Computed values

1. KrF2 in Fm-3m: rVV10 average DOS within approximately ±0.2 eV of the Fermi level 3.146 states/eV per atom, ⟨v$_F$⟩ 0.869 10⁵ m/s, ΔE (vs. P42/mnm phase) 622.0 meV per atom
2. tetragonal Fe-Ni-Cu compound FeNiCu$_2$ in I$\bar{4}$m2: HSEsol average DOS within approximately ±0.2 eV of the Fermi level 0.163 states/eV per atom, spin polarization P close to the Fermi level 35.02 %, highest spin moment of any atom 3.480 μB
3. rhombohedral Co-Pt-Ni compound Co$_2$Pt$_3$Ni$_2$ in R3m: DFT (PBEsol) average DOS within approximately ±0.2 eV of the Fermi level 1.261 states/eV per atom, spin polarization P close to the Fermi level -62.77 %, highest spin moment of any atom 1.842 μB
4. orthorhombic Fe$_2$AlB$_2$ (iron aluminum boride) in Cmmm: DFT (PBEsol) average DOS within approximately ±0.2 eV of the Fermi level 0.507 states/eV per atom, spin polarization P close to the Fermi level -11.36 %, highest spin moment of any atom 1.209 μB [measured: ordered moment 1.3 μB (for Fe, 8 K, neutron powder diffraction)]
5. Rh3Pb2S2 in R-3m, +1.6% biaxial strain in the (0001) plane: TPSS average DOS within approximately ±0.2 eV of the Fermi level 0.599 states/eV per atom
6. tetragonal As$_2$S$_2$Te in I4/mmm: PBEsol+D3 average DOS within approximately ±0.2 eV of the Fermi level 0.318 states/eV per atom
7. tetragonal ScRu$_2$Sb$_2$ (scandium ruthenium antimonide) in I4/mmm: OFR2 average DOS within approximately ±0.2 eV of the Fermi level 0.521 states/eV per atom
8. hexagonal Y-Cu-Al compound YCu$_2$Al$_3$ in P6/mmm: r2SCAN meta-GGA average DOS within approximately ±0.2 eV of the Fermi level 0.238 states/eV per atom
9. tetragonal YbNi$_2$As$_2$ (ytterbium nickel arsenide) in I4/mmm: rSCAN average DOS within approximately ±0.2 eV of the Fermi level 0.472 states/eV per atom
10. tetragonal Au-Bi compound AuBi in P4/mmm: rSCAN average DOS within approximately ±0.2 eV of the Fermi level 0.414 states/eV per atom, ⟨v$_F$⟩ 11.31 10⁵ m/s
11. rhombohedral CoCrF$_6$ (cobalt chromium fluoride) in R$\bar{3}$: SOGGA11 average DOS within approximately ±0.2 eV of the Fermi level 1.002 states/eV per atom, spin polarization P close to the Fermi level -100 %, highest spin moment of any atom 2.897 μB
12. monoclinic NbSn$_2$S$_6$ (niobium tin sulfide) in C2/m, +3% axial strain in the [001] direction: N12-SX average DOS within approximately ±0.2 eV of the Fermi level 0.107 states/eV per atom
13. tetragonal ordered LaNiSn$_{0.5}$Si$_{0.5}$As in P4mm, (001)-plane biaxial strain: +0.5%: DFT-LDA average DOS within approximately ±0.2 eV of the Fermi level 0.620 states/eV per atom
14. cubic Ba$_2$RuFeO$_6$ (barium ruthenium iron oxide) in Fm$\bar{3}$m, +0.75% axial strain in the [111] direction: v2-sregTM average DOS within approximately ±0.2 eV of the Fermi level 0.487 states/eV per atom, spin polarization P close to the Fermi level 68.46 %, highest spin moment of any atom 3.918 μB
15. tetragonal Co-Cu-Al compound Co$_5$CuAl$_4$ in P4/mmm: r²SCAN-L average DOS within approximately ±0.2 eV of the Fermi level 0.608 states/eV per atom
16. ReF6 in R-3: DFT-LDA average DOS within approximately ±0.2 eV of the Fermi level 1.044 states/eV per atom, spin polarization P close to the Fermi level 96.75 %, highest spin moment of any atom 0.744 μB
17. trigonal In$_3$As$_2$Sb in P$\bar{3}$m1, -1.2% axial strain in the [0001] direction: MS-B86bl average DOS within approximately ±0.2 eV of the Fermi level 0.471 states/eV per atom
18. tetragonal In$_5$NAs$_4$ in I4/mmm: HSE06 hybrid DFT average DOS within approximately ±0.2 eV of the Fermi level 0.331 states/eV per atom
19. rhombohedral Mo$_3$CrN$_4$ (molybdenum chromium nitride) in R$\bar{3}$m: DFT (PBEsol) (remark: doubtful) average DOS within approximately ±0.2 eV of the Fermi level 0.651 states/eV per atom, highest spin moment of any atom 2.493 μB
20. trigonal ZnHg$_2$SSe$_2$ in P3m1: DFT-LDA average DOS within approximately ±0.2 eV of the Fermi level 0.420 states/eV per atom
21. tetragonal Zr$_5$TaSi$_4$ (zirconium tantalum silicide) in P4/m: SCAN average DOS within approximately ±0.2 eV of the Fermi level 0.599 states/eV per atom
22. tetragonal Sr-Mg-Ag compound SrMg$_2$Ag$_2$ in I4/mmm, fixed SrMg$_2$Zn$_2$ cell: HISS average DOS within approximately ±0.2 eV of the Fermi level 0.483 states/eV per atom
23. hexagonal Nb-Ti-Ir compound NbTiIr$_6$ in P$\bar{6}$m2: LAK average DOS within approximately ±0.2 eV of the Fermi level 0.485 states/eV per atom
24. rhombohedral Pt$_2$Se$_3$ (platinum selenide) in R$\bar{3}$m: vdW-DF-C09 average DOS within approximately ±0.2 eV of the Fermi level 0.265 states/eV per atom
25. orthorhombic Ge$_2$Si$_2$C in Imm2, (100)-plane biaxial strain: -1.2%: TM average DOS within approximately ±0.2 eV of the Fermi level 0.079 states/eV per atom
26. Al3PAs2 in P-3m1: HSE06 hybrid DFT (remark: doubtful) average DOS within approximately ±0.2 eV of the Fermi level 0.254 states/eV per atom
27. Au5Zn3 in P4/mmm: HSE03+SOC average DOS within approximately ±0.2 eV of the Fermi level 0.194 states/eV per atom
28. hexagonal In-Ni compound InNi$_5$ in P$\bar{6}$2m: r2SCAN meta-GGA average DOS within approximately ±0.2 eV of the Fermi level 1.205 states/eV per atom, spin polarization P close to the Fermi level -62.67 %, highest spin moment of any atom 0.610 μB
29. cubic W-Ni compound W$_3$Ni in Pm$\bar{3}$n, fixed Cr$_3$Ni cell: TM average DOS within approximately ±0.2 eV of the Fermi level 0.643 states/eV per atom, highest spin moment of any atom 0.000 μB
30. tetragonal Pt-Co compound PtCo$_8$ in I4/mmm: GAM average DOS within approximately ±0.2 eV of the Fermi level 1.103 states/eV per atom, spin polarization P close to the Fermi level -76.13 %, highest spin moment of any atom 1.864 μB
31. monoclinic Ir-Sn-Pb compound Ir$_2$SnPb$_7$ in Cm: r2SCAN meta-GGA average DOS within approximately ±0.2 eV of the Fermi level 0.394 states/eV per atom
32. hexagonal Ti$_6$CuTeSe in P$\bar{6}$: r²SCAN+SOC average DOS within approximately ±0.2 eV of the Fermi level 0.605 states/eV per atom